Within LDA, orthorhombic ordered Na1.5Li0.5ZnS2 (Imm2, No. 44) is found to have a conduction-band effective mass of 0.22 m_e.
trigonal LaLuO3 (P3m1, No. 156) was studied in MACE-MPA-0 (machine-learned potential) (remark: without LO-TO splitting), where its ω_max(Γ) equals 504 cm-1.
MgMnSeTe (Pmm2) was studied in LDA, where its E_f equals -0.53 eV atom⁻¹.
Within GGA-PBE, Ti3NbCo12 (Cmmm) (remark: doubtful: it includes the strain energy of another functional's geometry) is found to have an E_f of -0.18 eV atom⁻¹.
trigonal Al3P2Sb (P3m1, No. 156) was studied in PBE+D4, where its E_f equals -0.36 eV atom⁻¹.
Within RPBE, hcp Lu (under an applied pressure of 6 GPa) (remark: doubtful) is found to have an average band velocity magnitude at E_F of 3.061 10⁵ m/s.
Measurements on unstrained WO3 (P21/c) find a volume of 13.22 Å³/atom (diffraction). WO3 (Pm-3m) (-0.75% biaxial strain in the (001) plane) was studied in GGA-PBEsol, where its cell volume per atom equals 13.5 Å³ per atom.
In experiments on SnO2 (P42/mnm), the refractive index is 2.09 (at 589 nm). In experiments on SnO2 (rutile, P42/mnm), the electronic permittivity is 4. trigonal SnO2 (P3121, No. 152) was studied in LDA, where its minimum optical phonon frequency ω_min at the Γ point (imaginary modes negative) equals 106.3 cm-1, its orientationally averaged electronic relative permittivity ε_r,∞ equals 4.424 and its long-wavelength index of refraction (isotropic average) equals 2.103.
MoPt9 (P-6m2) was studied in GGA-PBEsol, where its cell volume per atom equals 15.1 Å³ per atom.
hexagonal SrSiN2 (P-6m2, No. 187) was studied in GGA-PBEsol, where its average DOS within approximately ±0.2 eV of the Fermi level equals 0.504 states/eV per atom and its average band velocity magnitude at E_F equals 4.841 10⁵ m/s.
orthorhombic Li2FeO3 (Cmc21, No. 36) (biaxial ε_∥ = +1%, (100) plane) was studied in GGA-PBEsol, where its magnetic moment per atom equals 0.00 μ_B/atom.
Within GGA-PBEsol, orthorhombic HfP2S6 (Fdd2, No. 43) (+1% equibiaxial strain in (001), other strain components zero) is found to have a computed minimum direct energy gap of 2.314 eV.
trigonal Al3P2As (P3m1, No. 156) (+1% uniaxial deformation along [0001]) was studied in GGA-PBEsol, where its strain energy equals 0.886 meV/atom and its applied uniaxial stress (σ > 0 for tension) equals 1.383 GPa.
Experiment gives unstrained LaScO3 (Pnma) a volume of 13.31 Å³/atom (diffraction). Within GGA-PBE, orthorhombic LaScO3 (Pnma) (+2.4% biaxial strain in the (001) plane) is found to have a cell volume per atom of 13.9 Å³ per atom.
Within PBE+D3(BJ), monoclinic SbGaSe2Te (Cm, No. 8) (biaxial ε_∥ = +2%, (100) plane) is found to have an a-axis length of 18.23 Å, a lattice constant b of 4.022 Å, a lattice parameter c of 7.043 Å, a density of 6.176 g cm⁻³, a mean nearest-neighbor separation of 2.720 Å and a shortest Sb–neighbor distance in the first coordination shell of 2.760 Å.
orthorhombic W2Ta3 (Fmmm, No. 69) was studied in EAM (force field), where its cell volume per atom equals 17.0 Å³ per atom.